DFT results

* Ta2RhSi2 [P4/mbm]: PBEsol K_0 233 GPa
* Hf2S [P-3m1]: PBEsol basal-plane ρ_e-ph at 300 K 31.32 μΩ·cm, phonon resistivity ρ_ph parallel to c at T = 300 K 14.29 μΩ·cm, electron-phonon coupling constant λ 0.210, mean free path l_e of conduction electrons at 300 K 11.63 nm
* GaS (gallium(II) sulfide) [R-3m], uniaxial [0001] strain of -1%: HSE06+D3(BJ) calculated band gap E_g 2.3 eV [measured: GaS (3-layer polytype, R-3m): band gap = 2.55 eV (film, room-temperature photoluminescence)]
* ScSb3SeTe5 [Pm]: PET-OMat-S+D3(BJ) (machine-learned potential) volume per atom 30 Å3/atom
* Ta7Mo [Cmmm], -1.6% biaxial strain in the (010) plane: PBEsol mean density of states in a window of roughly ±0.2 eV centred on E_F 1.148 states/eV per atom, E_strain 8.411 meV atom⁻¹, average in-plane stress (tensile positive) -5.013 GPa
* Cd3Zn3S5Se [P3m1]: PBEsol conduction-band effective mass 0.13 m0
* CdZnSe2 [R3m]: SevenNet-l3i5 (machine-learned potential) volume per atom 27 Å3/atom
* Ca2Mn2Rh2As3P [C2]: r²SCAN+rVV10 mean density of states in a window of roughly ±0.4 eV centred on E_F 0.501 states/eV per atom, energy relative to the composition-weighted average of CaMnRhP2 and CaMnRhAs2 in their I-4m2 forms 0.104 meV atom⁻¹